{"formula": "chalcopyrite ZnGeP2", "case": "start: r²SCAN", "xc": "GW (G0W0 from r2SCAN)", "theoretical E_gap [eV]": 2.00, "experiment": "band gap 2.2 eV (chalcopyrite, 0 K, direct)"}
{"formula": "NiCo3Sn6Te6", "sg": "P1", "xc": "r2SCAN", "volume [Å^3/atom]": 24.1}
{"formula": "rhombohedral Zr3O", "sg": "#148", "xc": "r2SCAN", "volume [Å^3/atom]": 18.0, "experiment": "Zr3O (R-3c): volume 17.83 Å³/atom (diffraction)"}
{"formula": "monoclinic CaFe3O(PO4)3", "sg": "#11", "xc": "r2SCAN+U", "D_calc [g/cm^3]": 3.52, "energy above the convex hull of competing phases [meV atom⁻¹]": -8}
{"formula": "LiNiVO4", "sg": "P4122", "case": "(100) surface, slab: large", "xc": "the study of adsorption in HSE06 (starting from r2SCAN+rVV10's structures)", "adsorption energy E_ads of N2 calculated with the HSE06 hybrid functional [eV]": -0.07}
{"formula": "hexagonal TiMoC2 (10-13) surface", "sg": "#194", "xc": "r2SCAN", "work function Φ [eV]": 3.88}
{"formula": "monoclinic AlTe", "sg": "#14", "xc": "HSE06", "theoretical E_gap [eV]": 1.45}
{"formula": "orthorhombic AlZr3Si2S3", "sg": "#59", "xc": "r2SCAN", "net spin moment [μ_B/atom]": 0.00}
{"formula": "orthorhombic Sc2Ge3Br", "sg": "#63", "xc": "r2SCAN+rVV10", "shear modulus G [GPa]": 42, "Young's modulus E [GPa]": 98}
{"formula": "LiInI2", "sg": "I-42d", "case": "(102) surface", "xc": "r2SCAN+rVV10", "remark": "perhaps lowered by a distortion", "E_surf [J/m²]": 0.16}
{"formula": "monoclinic La6Nd2O10NF", "sg": "#10", "xc": "r2SCAN", "remark": "4f moments left out", "net spin moment [μ_B/atom]": 0.00}
{"formula": "Sc5Hg2B8", "sg": "R-3m", "case": "(0001) surface", "xc": "r2SCAN", "work function Φ [eV]": 4.27}
{"formula": "orthorhombic InGaS3", "sg": "#36", "xc": "r2SCAN+rVV10", "formation energy [eV/atom]": -0.80}
{"formula": "trigonal Cr4Ge2O9Cl2", "sg": "#150", "xc": "r2SCAN+U+rVV10", "maximum on-site magnetic moment [μB]": 2.41, "magnetic polarization J [T]": 0.00, "min(E_non-FM) − E_FM [meV per magnetic atom]": -83}
{"formula": "Zr2O(AsO4)2", "sg": "C2/m", "xc": "DD-r2SCANH with spin-orbit coupling", "theoretical E_gap [eV]": 7.58}
{"formula": "orthorhombic Mn2CoGa", "sg": "#44", "xc": "r2SCAN", "remark": "the magnetic order is undecided", "maximum on-site magnetic moment [μB]": 3.53, "magnetic polarization J [T]": 0.00, "spin polarization ratio at the Fermi energy (absolute value) [%]": 0.00, "min(E_non-FM) − E_FM [meV per magnetic atom]": -98, "experiment": "Mn2CoGa (F-43m): saturation moment per atom 0.505 μB (polycrystal, SQUID magnetometry at 5 K in 5 T)"}
{"formula": "Sc15Hf7Al13C28", "sg": "R3", "case": "(0001) surface", "xc": "RPBE", "C adsorption energy (RPBE) [eV]": 2.87}
{"formula": "monoclinic TiSi6(BH4)4F24", "sg": "#5", "xc": "G0W0 from r2SCAN", "theoretical E_g^QP (G₀W₀) [eV]": 6.63}
{"formula": "orthorhombic Ca5Ge2Te2", "sg": "#64", "xc": "r2SCANh", "theoretical smallest direct gap [eV]": 1.76, "theoretical E_g (with SOC) [eV]": 1.67, "D_calc [g/cm^3]": 3.94, "energy above the convex hull of competing phases [meV atom⁻¹]": -24}
{"formula": "BiMg2VO6", "sg": "Cmcm", "xc": "r2SCAN", "self-trapped hole level depth [eV]": 1.94, "hole self-trapping energy [eV]": 0.39}
{"formula": "rhombohedral NaCaSnON", "sg": "#160", "xc": "HSE06", "theoretical smallest direct gap [eV]": 2.84}
{"formula": "Ca3AlN3", "sg": "P21/c", "xc": "r2SCAN+rVV10", "incompressibility [GPa]": 105}
{"formula": "hexagonal AuTi3N2 (10-10) surface", "sg": "#194", "xc": "PET-MAD", "adsorption energy of intact H2O from a machine-learned potential, with geometries optimized by the same potential [eV]": -1.21}
{"formula": "Zn3WO6", "sg": "R3", "xc": "r2SCAN+rVV10", "volume [Å^3/atom]": 10.6}
{"formula": "CaLaAlGeO6", "sg": "R3", "xc": "HSE06", "theoretical smallest direct gap [eV]": 5.84, "theoretical E_g (with SOC) [eV]": 5.71}
{"formula": "tetragonal HgZnTe2 (110) surface", "sg": "#122", "xc": "r2SCAN", "IP [eV]": 5.26}
{"formula": "tetragonal Pr2VO4(AsO4)", "sg": "#119", "xc": "HSE06", "remark": "4f levels left out", "theoretical E_gap [eV]": 5.09}
{"formula": "trigonal WAlGe (11-21) surface", "sg": "#153", "xc": "r2SCAN", "work function Φ [eV]": 4.49}
{"formula": "tetragonal SmPaO4", "sg": "#141", "xc": "r2SCAN", "remark": "4f moments left out", "net spin moment [μ_B/atom]": 0.00}
{"formula": "rhombohedral Ni6In4SnBi3", "sg": "#160", "xc": "r2SCAN", "incompressibility [GPa]": 50}
{"formula": "tetragonal La2Pd2O5", "sg": "#84", "case": "N substituting for O", "xc": "r2SCAN, against HSE06's band edges", "donor level below the CBM [eV]": 2.35, "energy of the defect's acceptor level (E_VBM = 0) [eV]": 1.61, "deepest defect level measured from the nearest band edge [eV]": 1.26, "acceptor-related emission peak energy [eV]": 1.13, "classical capture barrier height in the configuration coordinate diagram [eV]": 0.68}
{"formula": "monoclinic Ni5Pt4", "sg": "#12", "xc": "r2SCAN", "shear modulus G [GPa]": 90, "Young's modulus E [GPa]": 237}